First-principles data

B20 PtAl was studied in vdW-DF-cx, where its ΔH_f equals -1.04 eV/atom. As measured, it has a formation enthalpy of -47.95 kcal/mol, or -1.04 eV/atom (298 K).

Within DFT (PBE), Ba2YGaTe5 (space group Cmc2_1) is found to have a ΔH_f of -1.32 eV/atom.

V2AlC MAX phase was studied in r2SCANh, where its θ_D equals 768 K. When it is measured, the Debye temperature is 658 K (211 MAX phase, calorimetric).

zinc-blende GaN (space group F-43m) was studied in r2SCANh, where its calculated band gap E_g equals 2.93 eV. In experiments on it, the band gap is 3.3 eV (zincblende, 0 K, direct).

Within HSE06 with spin-orbit coupling, olivine-type Cd2GeO4 (space group Pnma) (on the r2SCAN structure) is found to have a calculated band gap E_g of 2.81 eV. Experiment gives it a band gap of 3.15 eV (powder, photoelectrolysis spectra).

Within B3LYP, B2 ScPt (space group Pm-3m) is found to have a cell length a of 3.324 Å. Experimentally, it has a = 3.27 Å (CsCl type).

rock-salt CsF (space group Fm-3m) (on the r2SCAN structure) was studied in G₀W₀@r2SCAN, where its calculated band gap E_g equals 9.06 eV. In experiments on it, the band gap is 10.0 eV.

Within optB86b-vdW, LaRu4Sb12 (space group Im-3) is found to have a volume of 24.0 Å³/atom.

Within PBE0, Si is found to have a zone-center TO phonon frequency of 531 cm^-1 and an ω_LO(q → 0) of 531 cm^-1. Experiment gives it a zone-centre TO phonon of 520 cm⁻¹ (diamond, single crystal, Raman) and a zone-centre LO phonon of 63.8 meV, or 515 cm⁻¹.

phenacite-type Li2WO4 was studied in PET-OMATPES (a learned potential that was trained on r2SCAN), at its own relaxed structure and not DFT's, where its volume equals 13.4 Å³/atom. When Li2WO4 (R-3) is measured, the volume is 13.61 Å³/atom (diffraction).

KNbO3 (space group Pm-3m) was studied in RPBE, where its volume equals 13.4 Å³/atom. In experiments on KNbO3 (P4mm), the volume is 12.98 Å³/atom (diffraction).

NdN (space group Fm-3m) was studied in HSE06+D3, where its cell length a equals 5.089 Å. Measurements on it find a = 5.15 Å (NaCl type).

Within PBE+D3, B1 YbTe is found to have a bulk elastic modulus of 44 GPa. Experiment gives it a bulk modulus of 46 GPa.

Within optB88-vdW, hexagonal Ce3Al is found to have a magnetic moment per atom of 0.56 μ_B/atom.

Within HSE06+D3, SrFe2As2 (space group I4/mmm) is found to have a volume of 19.5 Å³/atom. As measured, it has a volume of 19.04 Å³/atom (diffraction).

Within HSE06 hybrid DFT, orthorhombic ZnSb (space group Pbca) is found to have a volume of 24.7 Å³/atom. In the lab, it shows a volume of 24.41 Å³/atom (diffraction).

Within r2SCAN meta-GGA, BaCuB2O5 (space group C2) is found to have a calculated band gap E_g of 1.59 eV.

AuIn2 (space group Fm-3m) was studied in DFT (PBEsol), where its isotropic shear modulus equals 21.6 GPa, its polycrystalline Young's modulus E equals 58.6 GPa, its Poisson's ratio of a randomly oriented polycrystal equals 0.356, its elastic stiffness coefficient c11 equals 92.8 GPa, its elastic stiffness coefficient c12 equals 55.7 GPa and its elastic stiffness coefficient c13 equals 55.7 GPa.

Ni3TeO6 (space group R3) was studied in revPBE+D3 (remark: D3 may have made this false), where its longitudinal sound velocity equals 6.58 km s⁻¹, its transverse sound velocity equals 3.38 km s⁻¹ and its θ_D equals 515 K.

AlB2-type TiB2 was studied in DFT (PBE), where its cell length a equals 3.032 Å and its c-axis length equals 3.224 Å. In experiments on it, a = 3.029, c = 3.229 Å (AlB2 type).

Sc5Ge3 (space group P6_3/mcm) was studied in r2SCAN meta-GGA, where its cohesive energy E_coh equals 4.89 eV/atom.

Within DD-RSH-CAM with spin-orbit coupling, Rh2O3 (space group R-3c) (on the r2SCAN structure) is found to have a calculated smallest direct band-gap energy E_g,dir of 2.77 eV. Measurements on Rh2O3 (III, Pbca) find a band gap of 1.2 eV.

Within DFT-LDA, SrB6 (space group Pm-3m) is found to have a volume of 10.1 Å³/atom.

ZrB12 (space group Fm-3m) was studied in BLYP, where its elastic stiffness coefficient c33 equals 426 GPa, its elastic stiffness coefficient c44 equals 243 GPa and its elastic stiffness coefficient c66 equals 243 GPa. In the lab, it shows a C44 of 265 GPa (low-temperature measurement).

Within vdW-DF-cx, chalcopyrite ZnSnP2 is found to have an isotropic shear modulus of 39.3 GPa, a polycrystalline Young's modulus E of 99.6 GPa, a Poisson's ratio of a randomly oriented polycrystal of 0.267, an elastic stiffness coefficient c11 of 105 GPa, an elastic stiffness coefficient c12 of 54.3 GPa and an elastic stiffness coefficient c13 of 53.9 GPa.

Within r2SCAN+D4, perovskite RbMnF3 (space group Pm-3m) (remark: in its own antiferromagnetic order) is found to have a magnetic moment per atom of 0.00 μ_B/atom.

Within G₀W₀@PBE, BaSn2S5 (space group Pccn) (on the r2SCAN+rVV10 structure) is found to have a calculated band gap E_g of 2.52 eV. Experiment gives BaSn2S5 (orthorhombic) a band gap of 2.35 eV (single crystal, approximate value).

hcp Co was studied in r2SCAN0, where its cell length a equals 2.673 Å and its c-axis length equals 4.147 Å. In the lab, Co (P63/mmc) shows a = 2.51, c = 4.07 Å (hcp).

monoclinic NdPO4 was studied in HSE06 hybrid DFT, where its clamped-ion dielectric permittivity ε(∞) equals 3.17.

Within vdW-DF-cx, cubic RbBH4 (space group F-43m) is found to have a calculated smallest direct band-gap energy E_g,dir of 6.15 eV.

Within r2SCAN+D4, Bi4O3(BO3)2 (space group P2_1/c) is found to have a ΔH_f of -1.81 eV/atom.

Within r2SCAN-L, CsCl-type CsAu (space group Pm-3m) is found to have a cell length a of 4.294 Å. Experimentally, CsAu (Pm-3m) has a = 4.262 Å (diffraction).